Calculated properties

## orthorhombic FePt (iron platinum) (space group Pmma)
r2SCAN meta-GGA results
ΔE$_{f}$: -0.30 eV atom⁻¹
measured: FePt (P4/mmm): formation enthalpy = -46 kJ/mol (high-temperature direct synthesis calorimetry)

## tetragonal RuPb$_{14}$KO$_{16}$ (space group P4mm)
r2SCAN+rVV10 results
remark: the magnetic order is undecided
net spin moment: 0.09 μB/atom

## Ni2Al5Ge (space group P21/m), (100) surface, no spin
r2SCAN meta-GGA results
work function: 4.50 eV

## monoclinic ordered K$_{0.5}$Na$_{1.5}$SrTeI$_{2}$ (space group C2/m), (10$\bar{1}$) face, against: InP
band alignment (HSE06, as a correction to r2SCAN+rVV10) results
electron injection barrier from InP at the most stable face (HSE06): 2.84 eV
HSE06 valence band offset (hole barrier) from InP at the most stable surface: -0.66 eV
minimum band offset relative to InP (HSE06): -0.66 eV

## Bi2SeS2 (space group Pnma)
r2SCAN+D4 results
K$_{0}$: 33 GPa

## tetragonal PdY$_{2}$BaO$_{5}$ (space group P4/mbm)
r2SCAN+rVV10 results
mass per unit volume: 6.75 g/cc
energy relative to the most stable decomposition products: -18 meV per atom
cohesive energy of the solid: 6.32 eV atom⁻¹

## tetragonal Pd$_{6}$CsTe$_{2}$ (space group P4/mmm)
r2SCAN+rVV10 results
theoretical band gap: 0.00 eV

## Be2GaPN4 (space group Pnma)
r2SCAN meta-GGA results
smallest principal value of the conduction-band effective mass tensor: 0.29 m_0
m*$_{e}$ along the heaviest axis: 0.65 m_0
energy separation to the next conduction band at the CBM: 0.57 eV
smallest vertical gap to the next band up among states near the conduction band edge: 0.44 eV
energy of the lowest opposite-spin conduction state above the conduction band minimum: 0.00 eV
smallest principal effective mass of holes: 1.23 m_0

## rhombohedral Lu$_{4}$Sr$_{3}$O$_{9}$ (space group R3)
r2SCAN meta-GGA results
net spin moment: 0.00 μB/atom

## trigonal MgBa$_{3}$Si$_{2}$O$_{8}$ (space group P$\bar{3}$)
r2SCAN meta-GGA results
ΔE$_{f}$: -3.23 eV atom⁻¹

## monoclinic SnAuTa$_{3}$C$_{2}$ (space group P2/m)
DFT (PBEsol) results
mass per unit volume: 14.34 g/cc
energy relative to the most stable decomposition products: 72 meV per atom
total density of states (TDOS) at E$_{F}$: 0.47 per eV per atom

## monoclinic Nb$_{3}$Hf$_{5}$Sc$_{2}$C$_{10}$ (space group C2/m), (301) face
r2SCAN meta-GGA results
specific surface energy: 1.69 J/m²

## cubic Be$_{4}$Sr$_{4}$Ge$_{19}$ (space group I$\bar{4}$3m), (110) face
r2SCAN meta-GGA results
remark: perhaps lowered by a distortion
specific surface energy: 1.01 J/m²

## trigonal Zr$_{10}$Te$_{11}$ (space group P3m1), (0001) face
r2SCAN meta-GGA results
specific surface energy: 0.07 J/m²

## tetragonal Ir$_{2}$CaSi$_{2}$ (space group I4/mmm), elements: metals
r2SCAN meta-GGA results
minimum site-exchange energy of two unlike atoms: 3.95 eV

## orthorhombic Sn$_{2}$HfO$_{6}$ (space group Pmma)
HSE06 hybrid DFT results
theoretical band gap: 3.14 eV

## Ac4Co3MoO12 (space group P21/c)
r2SCAN+U results
K$_{0}$: 124 GPa

## orthorhombic ReMoRbO$_{7}$ (space group Cmc2$_{1}$), (010) face
r2SCAN+U+rVV10 results
specific surface energy: 0.24 J/m²

## rhombohedral barium cerate (space group R$\bar{3}$c)
r2SCAN+U results
net spin moment: 0.00 μB/atom

## monoclinic Pr$_{2}$Si$_{2}$S$_{7}$ (space group P2$_{1}$/c)
r2SCAN meta-GGA results
K$_{0}$: 36 GPa

## orthorhombic OsSeS (space group Pca2$_{1}$)
HSE06 hybrid DFT results
theoretical band gap: 0.55 eV

## CsIr2Ge2 (space group I4/mmm), (001) surface, slab: large
BEEF-vdW, on RPBE's structures results
H adsorption energy (BEEF-vdW): -0.29 eV
ΔE_CO* (BEEF-vdW): -0.94 eV
ΔE_H* − ΔE_CO* (BEEF-vdW): 0.65 eV

## Mo9Zn7Al20 (space group C2/m), (301) surface
r2SCAN meta-GGA results
specific surface energy: 1.79 J/m²

## Ni9Si (space group P-1)
r2SCAN meta-GGA results
rms electron velocity at the Fermi level: 2.79 10⁵ m/s
plasma frequency for light polarized along a: 4.72 eV
ω$_{p}$,b: 4.78 eV
plasma energy along the c direction: 4.53 eV

## tetragonal Al$_{2}$VTi (space group I4/mmm), (100) face
r2SCAN meta-GGA results
work function: 4.13 eV

## monoclinic ordered Ta$_{5}$Te$_{2.5}$Se$_{6.5}$ (space group Cm)
r2SCAN+rVV10 results
remark: with most of the surface rearranged
mean specific surface energy of the Wulff polyhedron: 0.66 J/m²
dominant facet family's share of the equilibrium crystal shape (ECS) area: 40 %
flatness of the equilibrium crystal shape: 2.11
Wulff shape elongation: 1.05
Wulff shape sphericity Ψ: 0.84
formation energy of a 5-nanometer particle: -0.633 eV atom⁻¹

## La3AgSb2Te2 (space group Cc)
r2SCAN+rVV10 results
elastic shear modulus: 33 GPa
Young's modulus: 83 GPa

## Sn2B2O7 (space group C2/m), (11-1) surface
r2SCAN meta-GGA results
ionisation energy: 7.70 eV

## orthorhombic Y$_{7}$NaSi$_{8}$ (space group Pmmn)
r2SCAN meta-GGA results
mass per unit volume: 4.12 g/cc
energy relative to the most stable decomposition products: 9 meV per atom
cohesive energy of the solid: 5.00 eV atom⁻¹
total density of states (TDOS) at E$_{F}$: 0.45 per eV per atom

## monoclinic HfPb$_{2}$O$_{6}$ (space group P2/c)
r2SCAN meta-GGA results
net spin moment: 0.00 μB/atom

## rhombohedral LaCsO$_{2}$ (space group R$\bar{3}$m)
r2SCAN+rVV10 results
theoretical minimum direct band gap: 2.96 eV

## BiZn6InSn4O6 (space group Cm)
r2SCAN+rVV10 results
ΔE$_{f}$: -0.99 eV atom⁻¹